Crystal; Symmetry; System; Method; Result; experimental value
SnBr2; P-3m1; -; HSE06; calculated lowest direct bandgap 2.739 eV; SnBr2 (Pnma): band gap 3.4 eV
Li2AgF3; P-3m1; -; LDA; me* 1.05 mₑ; -
CePd2Zn3; P6/mmm; -; PBEsol; "a-axis lattice constant 5.233 Å; cell parameter along the c axis 4.309 Å; volumetric mass density 8.924 g/cm³; average nearest-neighbor distance ⟨dNN⟩ 2.689 Å"; a = 5.384, c = 4.277 Å (X-ray diffraction)
BaTeH6; C2; -; r2SCAN; mean atomic volume 14.4 Å3/atom; -
Sn4AlC2Se; P-6m2; -; r2SCAN; enthalpy of formation 0.69 eV atom⁻¹; -
TiNbZn4; F-43m; -1.5% biaxial strain in the (001) plane; OFR2; average DOS within approximately ±0.2 eV of the Fermi level 1.052 states/eV per atom; -
Pt5S8Se2; P-3m1; at 1.5 GPa; rev-vdW-DF2; mean atomic volume 17.9 Å3/atom; -
AgCo4; I4/m; on the lattice of IrCo4; TASK; "average DOS within approximately ±0.2 eV of the Fermi level 0.725 states/eV per atom; spin polarization P close to the Fermi level -70.40 %; maximum local spin moment 1.848 μB"; -
Ti6RhPd; Pm-3; -; r2SCAN; bulk modulus B 152 GPa; -
Cu3Al5; Pmmm; -; LDA; average DOS within approximately ±0.2 eV of the Fermi level 0.334 states/eV per atom; -
RuCuCo; P3m1; -; r2SCAN; "average DOS within approximately ±0.2 eV of the Fermi level 0.774 states/eV per atom; spin polarization P close to the Fermi level -26.11 %; maximum local spin moment 1.986 μB"; -
Cs2NaZnF6; Fm-3m; +1% biaxial strain in the (111) plane; HSE06; "energy relative to the unstrained structure 0.730 meV per atom; mean biaxial stress (tension positive) 0.676 GPa"; -